DFT results

crystal, space group, system, theory, result, lab value
Rb2PdH2, "I4/mmm, no. 139", -, rSCAN, hole effective mass (harmonic mean over directions) 1.909 m0, -
Al2PN, Cm, "(010) surface, 15.6 Å film", PBEsol+D3, calculated E_g 2.24 eV, -
Rh2ZnB, "P2_1/m, no. 11", "neutral boron vacancy (VB), cell size N_atoms = 32", SOGGA11, average DOS within approximately ±0.4 eV of the Fermi level 0.484 states/eV per atom, -
L12-ordered CoPt3, -, -, DFT (PBEsol), average DOS within approximately ±0.4 eV of the Fermi level 1.317 states/eV per atom; spin polarization ratio near the Fermi energy -44.38 %; highest spin moment of any atom 1.917 Bohr magnetons, "ordered moment 1.64 μB (L1_2 ordered, for Co, bulk, chemically ordered, polarized neutron scattering)"
Ta5W2 (0001) surface, "R-3m, no. 166", 13.0 Å slab, BEEF-vdW, average DOS within approximately ±0.2 eV of the Fermi level 1.151 states/eV per atom, -
full-Heusler Co2MnGa, -, "manganese-site molybdenum (MoMn), 1/8 substitution", MGGAC, average DOS within approximately ±0.4 eV of the Fermi level 0.705 states/eV per atom; spin polarization ratio near the Fermi energy 1.68 %; M_tot per cell 33.76 Bohr magnetons; highest spin moment of any atom 3.291 Bohr magnetons, -
BaMg2Ga6, "Immm, no. 71", "barium-site lanthanum (LaBa), 1/4 substitution", DFT (PBEsol), substitution energy E_sub -0.19 eV, -
Hf15TiZn4Ge4C8, "P3m1, no. 156", -, r2SCAN meta-GGA, average DOS within approximately ±0.4 eV of the Fermi level 0.391 states/eV per atom, -
KNaSrCaBr6, R3, -, PBEsol+D3, calculated E_g 4.56 eV, -
InGaO2 (10-10) surface, "R-3m, no. 166", 3.5 Å slab, r2SCAN+D4, work function φ 5.27 eV, -
RhAs, -, "(100) thin film, approx. thickness 11 Å, Sb instead of the outermost As", DFT (PBEsol), ⟨d_NN⟩ 2.456 Å; thickness between the outermost atoms 10.95 Å; minimum distance d_min from a substitution site to any atom in the rest of the slab 2.636 Å, -
chalcopyrite CdGeAs2, -, -, HSE06 hybrid DFT, calculated largest spacing between adjacent energy levels near the Fermi level 0.444 eV; calculated E_LUMO − E_HOMO 0.444 eV, band gap 0.57 eV
HfTiMoCu, P4mm, "neutral Mo-on-Hf antisite, 32-atom cell", DFT (PBEsol), average DOS within approximately ±0.4 eV of the Fermi level 0.902 states/eV per atom, -
L12 VIr3, -, -, DFT (PBEsol), average DOS within approximately ±0.4 eV of the Fermi level 0.656 states/eV per atom, -
Hf4PdCu, "P4/mmm, no. 123", -, DFT (PBEsol), volume 18.5 Å3/atom, -
Nb6VPt (1 0 0) surface, "I4/mmm, no. 139", 9.1 Å slab, DFT (PBEsol), average DOS within approximately ±0.2 eV of the Fermi level 1.036 states/eV per atom, -
AuInSn2 (11-20) surface, "R3m, no. 160", 4.3 Å slab, DFT (PBEsol), work function φ 4.31 eV, -
Ta3Sn, "Pm-3n, no. 223", "tantalum-site lanthanum (LaTa), 1/24 substitution", r2SCAN meta-GGA, substitution energy E_sub 2.35 eV, -
CaZrIr4Si4, "P4/mmm, no. 123", "silicon-site aluminum (AlSi) (site 2 of 2), 1/16 substitution", HSE06 hybrid DFT, average DOS within approximately ±0.4 eV of the Fermi level 0.256 states/eV per atom, -
YGeS, "P4/nmm, no. 129", -, r2SCAN meta-GGA, volume 20.9 Å3/atom, -
V6IrAl, "Pm-3, no. 200", -, r2SCAN meta-GGA, average DOS within approximately ±0.4 eV of the Fermi level 0.885 states/eV per atom, -
Gd3InO6, "R-3, no. 148", -, r2SCAN meta-GGA, calculated largest spacing between adjacent energy levels near the Fermi level 3.726 eV; calculated E_LUMO − E_HOMO 3.726 eV, -
UNi2P2, "I4/mmm, no. 139", "nickel-site zinc (ZnNi), 1/10 substitution", PBEsol+SOC, average DOS within approximately ±0.4 eV of the Fermi level 1.316 states/eV per atom; M_tot per cell 5.921 Bohr magnetons; highest spin moment of any atom 1.119 Bohr magnetons; magnitude of the largest atomic orbital magnetic moment 1.243 Bohr magnetons, -
CmAs, Fm-3m, -, optB86b-vdW+SOC, calculated E_g 0.00 eV, -